Simulation summary

SevenNet-l3i5 (machine-learned potential) predicts that YSc2In2N5 in #44 (uniaxial [100] strain of +0.5%) has a volume of 12.9 Å³ per atom.
SevenNet-0 (machine-learned potential) predicts that sphalerite zinc(II) selenide ((111) in-plane biaxial strain of +1%) has a volume of 24.0 Å³ per atom. When unstrained ZnSe (F-43m) is measured, the volume is 22.55 Å³/atom (diffraction).
PBE gives Cu2MgSiS4 in #164 a volume of 19.4 Å³ per atom. In the lab, Cu2MgSiS4 (Pmn21) shows a volume of 18.83 Å³/atom (293 K, diffraction).
MACE-MPA-0 (machine-learned potential) gives In2GeSiO7 in #8 a volume of 12.9 Å³ per atom.
r2SCAN predicts that TiCrC2 in #166 (uniaxial [0001] strain of -3.6%) has a volume of 8.9 Å³ per atom.
EAM (force field) predicts that Fe2CoPt in #38 (uniaxial [001] strain of +3%) has a volume of 11.8 Å³ per atom.
r2SCAN gives KScSTe in #25 a volume of 37.0 Å³ per atom.
PET-OMat-S (machine-learned potential) predicts that WMoCo2Al4 in #25 ((001) in-plane biaxial strain of +1%) (remark: not the ground state) has a volume of 14.0 Å³ per atom.